Computed values

vdW-DF-cx predicts that antimony pentoxide (No. 15) has a lattice constant a of 12.743 Å, a lattice constant b of 4.836 Å, a lattice constant c of 5.467 Å and a cell angle β of 103.77 degrees. When Sb2O5 (C2/c) is measured, a = 12.65, b = 4.78, c = 5.42 Å (powder, X-ray diffraction, on the paper's own axes).
BLYP predicts that uranium dioxide (No. 225) has a lattice constant a of 5.500 Å. When it is measured, a = 5.47 Å (cubic).
revPBE+D3 predicts that LaPt (No. 63) has a lattice constant a of 3.906 Å, a lattice constant b of 10.965 Å and a lattice constant c of 4.515 Å. In the lab, LaPt (Cmcm) shows a = 3.974, b = 11.037, c = 4.558 Å (on the paper's own axes).
vdW-DF-cx gives MgNi3C (Pm-3m) a lattice constant a of 3.786 Å. Measurements on it find a = 3.811 Å (cubic antiperovskite).
optB86b-vdW predicts that orthorhombic perovskite silver niobate (No. 57) has a lattice constant a of 5.566 Å, a lattice constant b of 5.637 Å and a lattice constant c of 15.611 Å. In the lab, it shows a = 5.546, b = 5.603, c = 15.636 Å (292 K, diffraction, on the paper's own axes).
BEEF-vdW predicts that lithium hydroxide (No. 129) has a lattice constant a of 3.586 Å and a lattice constant c of 4.717 Å. As measured, it has a = 3.553, c = 4.348 Å (298 K, X-ray powder diffraction).
r²SCAN+rVV10 gives Cu3Au-type PdAu3 a lattice constant a of 4.044 Å.
BLYP gives Cu2MnAl Heusler alloy (Fm-3m) a lattice constant a of 6.016 Å. In experiments on it, a = 5.95 Å (L21, 298 K).